Simulation summary

## zirconium mononitride (ZrN) [P6₃/mmc, no. 194]
PBE results
remark: doubtful
average Fermi velocity: 4.572 10⁵ m/s

## L21 MnFe₂Al, +0.8% uniaxial deformation along [110]
PBEsol results
remark: not the ground state
average Fermi velocity: 1.192 10⁵ m/s
maximum site-projected spin moment: 2.205 Bohr magnetons
strain energy per atom: 0.779 meV/atom
uniaxial stress σ (positive in tension): 2.880 GPa

## SnCdSe2 [P4/mmm]
PBE results
remark: doubtful
average Fermi velocity: 6.694 10⁵ m/s

## Ni₂SnBi [P6̄m2, no. 187], keeping the Cu₂SnBi lattice
revPBE results
remark: doubtful
average Fermi velocity: 5.939 10⁵ m/s

## lanthanum aluminum germanide (LaAlGe) [P6̄m2, no. 187], keeping the LaGaGe lattice
PBEsol+SOC results
average Fermi velocity: 3.656 10⁵ m/s

## Ti₂RuFe [P4/mmm, no. 123]
RPBE results
average Fermi velocity: 3.696 10⁵ m/s

## β-MgPd3 [Pm-3m]
PBEsol results
remark: doubtful
average Fermi velocity: 3.320 10⁵ m/s

## rock-salt niobium mononitride
PW91 results
average Fermi velocity: 8.583 10⁵ m/s

## FeCoPtNi [Pmmm, no. 47]
LDA results
remark: doubtful
average Fermi velocity: 3.346 10⁵ m/s

## CsCl-type ruthenium aluminide
PBEsol results
remark: doubtful
average Fermi velocity: 5.633 10⁵ m/s

## niobium stannide (Nb₃Sn) [Pm3̄m, no. 221]
rSCAN results
remark: doubtful
average Fermi velocity: 3.035 10⁵ m/s

## Cu3Au-type PtCu₃
LDA results
remark: doubtful
average Fermi velocity: 6.301 10⁵ m/s

## L1₁-ordered PtCu
WC results
average Fermi velocity: 7.691 10⁵ m/s

## manganese(II) telluride (MnTe) [P6₃/mmc, no. 194], strained +1.5% in shear between [0001] and [11̄00]
PBEsol results
average Fermi velocity: 3.311 10⁵ m/s
maximum site-projected spin moment: 3.744 Bohr magnetons
strain energy per atom: 0.466 meV/atom
τ_shear: 0.479 GPa
expt.: unstrained MnTe (NiAs type, P63/mmc): ordered moment 5 μB (for Mn)

## CsCl-type IrAl
r2SCAN results
average Fermi velocity: 5.043 10⁵ m/s
Voigt–Reuss–Hill shear modulus: 110.2 GPa
modulus of elasticity (Hill average): 288.9 GPa
stiffness matrix element C11: 353.5 GPa
stiffness matrix element C12: 204.2 GPa
stiffness matrix element C44: 143.2 GPa

## triiron silicide (Fe₃Si) [Pm3̄m, no. 221]
PBEsol results
average Fermi velocity: 2.349 10⁵ m/s
maximum site-projected spin moment: 2.091 Bohr magnetons
directionally averaged bare plasma frequency: 3.699 eV
ρ0λ averaged over transport directions: 10.21 10⁻¹⁶ Ω m²
expt.: Fe3Si (DO3 ordered, Fm-3m): ordered moment 1.35 μB (for Fe, polarized neutron diffraction)

## ZrTiSiGe [Pmm2, no. 25]
PBE results
remark: doubtful
average Fermi velocity: 3.722 10⁵ m/s

## Ga2Ir [P4/mmm]
PBEsol results
remark: doubtful
average Fermi velocity: 6.947 10⁵ m/s

## L12 LaPb3 [Pm-3m], -2% biaxial strain in the (001) plane
r²SCAN+SOC results
remark: doubtful
average Fermi velocity: 4.338 10⁵ m/s

## thorium disilicide (ThSi₂) [I4/mmm, no. 139]
r²SCAN+SOC results
average Fermi velocity: 6.109 10⁵ m/s
total energy with respect to the I41/amd structure: 377.2 meV/atom

## Sn₃Sb [Pm, no. 6], keeping the Bi₃Sb lattice
LDA results
remark: doubtful
average Fermi velocity: 7.230 10⁵ m/s

## MgGePBi [R3m, no. 160], under 2 GPa pressure
PBE results
average Fermi velocity: 8.170 10⁵ m/s

## selenium (Se) [Pm3̄m, no. 221]
PBE+D4 results
remark: doubtful
average Fermi velocity: 16.35 10⁵ m/s

## NaSn2 [I4/mmm]
PBEsol results
remark: doubtful
average Fermi velocity: 8.496 10⁵ m/s

## hcp Au [P63/mmc], +1.6% biaxial strain in the (11-20) plane, other dimensions held
PBE results
average Fermi velocity: 12.68 10⁵ m/s
average in-plane stress (tensile positive): 3.790 GPa

## hcp ruthenium metal [P6₃/mmc, no. 194]
rev-vdW-DF2 results
remark: doubtful
average Fermi velocity: 6.425 10⁵ m/s

## TaSi [P63/mmc], at 3 GPa
optB88-vdW results
remark: doubtful
average Fermi velocity: 3.772 10⁵ m/s

## CoPt [Pm-3m]
PBEsol results
remark: doubtful
average Fermi velocity: 2.347 10⁵ m/s
spin polarization ratio near the Fermi energy: -86.84 %

## NaPb3 [Pm-3m]
PBEsol results
remark: doubtful
average Fermi velocity: 5.992 10⁵ m/s

## simple cubic antimony
PBE+SOC results
average Fermi velocity: 15.16 10⁵ m/s

## TiZrN₂ [P6̄m2, no. 187]
PBE results
remark: doubtful
average Fermi velocity: 4.222 10⁵ m/s

## IrAuAg₂ [Pmm2, no. 25]
LAK results
remark: doubtful
average Fermi velocity: 4.287 10⁵ m/s